DFT results

| Crystal | Space group | Case | Functional | Result | observed |
|---|---|---|---|---|---|
| C40 CrSi₂ | - | Te substitutional on Cr, dopant: Te, 4.17% | r²SCAN | unit cell dimension a 4.409 Å; lattice parameter c 6.346 Å; mean dopant-site bond length (CN = 10) 2.651 Å; lattice volume change on a per-atom basis 2.503 % | - |
| CuCoSnS₄ | Imma | Fe substitutional on Co, 1 in every 4 substituted | r²SCAN | unit cell dimension a 7.008 Å; unit cell dimension b 7.157 Å; lattice parameter c 9.993 Å; mean dopant-site bond length (CN = 6) 2.354 Å; lattice volume change on a per-atom basis 0.412 % | - |
| alpha-Mg₂C₃ | - | - | HSE06 | unit cell dimension a 5.266 Å; unit cell dimension b 6.399 Å; lattice parameter c 3.720 Å | a = 5.279 Å (powder X-ray diffraction, on the paper's own axes) |
| NaBaIrH6 | F-43m | Cd substituting for Ir, 1 in 4 | r²SCAN | unit cell dimension a 7.816 Å; mean dopant-site bond length (CN = 6) 1.924 Å; lattice volume change on a per-atom basis 1.216 % | - |